Calculated properties

With B1WC, we obtain for MoN2 (P-6m2) (-1% biaxial strain in the (0001) plane) a theoretical energy band gap of 1.92 eV.
Calculations on Ga₄PN₃ (R3m) with r²SCAN yield a ΔHf of -0.40 eV/atom.
Calculations on V₂ZrS₅Te (P3m1) (same cell size and shape as V₂MoS₅Te) with r2SCAN+D3(BJ) (remark: without LO-TO splitting) yield a highest Γ-point phonon frequency of 437 1/cm.
With DD-RSH-CAM, we obtain for wolframite-type MgMoO₄ (P2/c) (at 4 GPa) a theoretical energy band gap of 5.11 eV. Experimentally, MgMoO4 (C2/m) at ambient pressure has a band gap of 4.97 eV (single crystal, optical absorption edge).
Calculations on LaGa₃ (Pmmn) with PET-OMAD-S (machine-learned potential) yield a bulk elastic modulus of 74 GPa.
With r²SCAN, we obtain for In₃Ga₂AsBi₄ (Imm2) a D_calc of 6.851 g/cm^3, an average nearest-neighbour interatomic distance of 2.769 Å, an a of 4.567 Å, a b lattice parameter of 4.571 Å, a cell length c of 32.39 Å and a mean distance between the bismuth site and the 4 closest atoms of 2.826 Å.
With PBEsol, we obtain for BaZnGa2Al (I-4m2) (+2% uniaxial strain along [001], other dimensions held) (remark: without LO-TO splitting) a highest Γ-point phonon frequency of 244 1/cm.
Calculations on CdZnS₂ (P-4m2) (uniaxial [001] strain of +1.6%, laterally clamped) with PBEsol (remark: without LO-TO splitting) yield a highest Γ-point phonon frequency of 301 1/cm.